formula & symmetry & system & functional & remark & volume [Å³/atom] & lab value \\
\hline
MnPd2Al4 & R-3m, rhombohedral & ferromagnetic & PBEsol & - & 15 & - \\
TiPt8 & I4/mmm, tetragonal & -2% uniaxial strain parallel to [110] & GFN1-xTB (tight binding) & - & 17 & unstrained TiPt8 (I4/mmm): volume = 14.96 Å³/atom (diffraction) \\
In3S & Imm2, orthorhombic & - & HSEsol & doubtful: it relaxed to a cell whose proportions differ from the given one's by over 8% & 25 & - \\
PbCdSn2TeSe3 & Pmm2, orthorhombic & - & r2SCAN & - & 28 & - \\
Hf4GaO8 & F-43m, cubic & -1% equibiaxial strain in (001) & HSE03 & - & 15 & - \\
BaTiS4 & C2/c & - & PBEsol & - & 27 & - \\
TaCu2Al5 & I4/mmm, tetragonal & pressure: 6 GPa & HSE06 & - & 14 & - \\
BeCd6Se5Te2 & R3m, rhombohedral & - & PET-MAD-S 1.6 (machine-learned potential) & - & 29 & - \\
SnPtS4 & P3m1, trigonal & -1% equibiaxial strain in (0001) & r2SCAN+rVV10 & - & 21 & - \\
Zn2SnSiP4 & I-4, tetragonal & - & Hartree-Fock+SOC & - & 22 & - \\
TlCu3Se2 & C2/m, monoclinic & -1.5% equibiaxial strain in (001) & r2SCAN50 & - & 20 & - \\
SiGeSb2Se6 & R-3, rhombohedral & R-3-type order, 0% pairs of dissimilar atoms & rev-vdW-DF2 & - & 27 & - \\
RuInO4 & P21/c, monoclinic & - & r2SCAN & - & 12 & - \\
TaCu3 & Fm-3m & - & r2SCAN+SOC & - & 13 & - \\
In3GaP3Sb & Amm2 & - & r2SCAN+SOC & - & 26 & - \\
PbCrF6 & Fm-3m, cubic & - & PBEsol & - & 19 & - \\